DFT-LDA run on HgSnNP (P-6m2) (remark: doubtful: it includes the strain energy of another functional's geometry) finished: energy of formation = 1.06 eV/atom
r²SCAN run on ordered CdS0.5Se0.5 (R3m) (remark: doubtful: it includes the strain energy of another functional's geometry) finished: energy of formation = -0.77 eV/atom
GGA-PBE run on Li2IrMoO6 (R-3) finished: energy of formation = -1.64 eV/atom
RPBE run on MnCuF4 (Cmmm) (remark: doubtful: it includes the strain energy of another functional's geometry) finished: energy of formation = -1.89 eV/atom
r²SCAN run on LiLaAg4Ge4 (P4mm) (remark: doubtful: it includes the strain energy of another functional's geometry) finished: energy of formation = -0.13 eV/atom
WC run on ScNbO4 (P-4m2) finished: energy of formation = -3.05 eV/atom
MACE-MPA-0 (machine-learned potential) run on Hf5CN4 (R-3m) finished: energy of formation = -1.68 eV/atom
GGA-PBE run on ZrSeTe, sheet finished: energy of formation = -0.99 eV/atom
PET-OMAD-S (machine-learned potential) run on TaNb5N6 (Cm) finished: energy of formation = -1.33 eV/atom
GGA-PBEsol run on HfZrN2 (P4/mmm) finished: energy of formation = -1.97 eV/atom
PET-MAD-S 1.6 (machine-learned potential) run on ordered Hf0.5Zr0.5H2 (Fd-3m) finished: energy of formation = -0.56 eV/atom
GGA-PBE run on ordered HgS0.5Se0.5 (R-3m) (remark: doubtful) finished: energy of formation = 0.01 eV/atom
GGA-PBE run on NbV2MoSe6 (R3) (remark: doubtful: it includes the strain energy of another functional's geometry) finished: energy of formation = -0.54 eV/atom
GGA-PBE run on rutile titania (remark: doubtful: it includes the strain energy of another functional's geometry) finished: energy of formation = -3.01 eV/atom; vs experiment: formation enthalpy -943.9 kJ/mol (298 K, CODATA review of thermochemical data)
GGA-PBEsol run on SrInGa (Pnma) finished: energy of formation = -0.50 eV/atom
DFT-LDA run on TaSnS3Se (P3m1) (remark: doubtful: it includes the strain energy of another functional's geometry) finished: energy of formation = -0.72 eV/atom
PET-MAD-S 1.6 (machine-learned potential) run on zinc silicon diphosphide (R3m) (remark: doubtful: it includes the strain energy of another functional's geometry) finished: energy of formation = -0.30 eV/atom; vs experiment: ZnSiP2 (I-42d): formation enthalpy -123.9 kJ/mol
DFT-LDA run on TaNb3O8 (Pmmm) (remark: doubtful: it includes the strain energy of another functional's geometry) finished: energy of formation = -3.00 eV/atom
GGA-PBE run on Cd7S2Se5 (Immm) finished: energy of formation = -0.48 eV/atom
r²SCAN run on Rb2ZrWCl6 (P-3m1) (remark: doubtful: it includes the strain energy of another functional's geometry) finished: energy of formation = -1.55 eV/atom
GGA-PBEsol run on NaLaHf2O6 (P4/mmm) finished: energy of formation = -3.36 eV/atom
BLYP run on Ni3Cu (I4/mmm) (remark: doubtful: it includes the strain energy of another functional's geometry) finished: energy of formation = 0.04 eV/atom
GGA-PBE run on Ge5HfN8 (F-43m) finished: energy of formation = -0.12 eV/atom
PET-OMAD-S (machine-learned potential) run on ordered Sn0.125Si0.875 (P-43m) finished: energy of formation = 0.07 eV/atom
MACE-MPA-0 (machine-learned potential) run on ScInGa2N4 (R3m) finished: energy of formation = -0.40 eV/atom
PET-MAD-S 1.6 (machine-learned potential) run on SnSi2CGe2 (P3m1) (remark: doubtful: it includes the strain energy of another functional's geometry) finished: energy of formation = 0.40 eV/atom
GGA-PBE run on τ-boride Ni21B6Sn2 finished: energy of formation = -0.28 eV/atom
r²SCAN+rVV10 run on hafnium orthosilicate (P6_3mc) finished: energy of formation = -3.22 eV/atom; vs experiment: HfSiO4 (I41/amd): formation enthalpy -2050 kJ/mol (powder, 298 K, drop solution calorimetry)
r²SCAN run on SiTeO4 (Cmmm) (remark: doubtful: it includes the strain energy of another functional's geometry) finished: energy of formation = -1.53 eV/atom
GGA-PBEsol run on HfV3O8 (C222) finished: energy of formation = -2.68 eV/atom
GGA-PBEsol run on AuLiTe4 (P2/c) finished: energy of formation = -0.26 eV/atom
GGA-PBE run on GeGa2Se2Te2 (I-4m2) finished: energy of formation = -0.16 eV/atom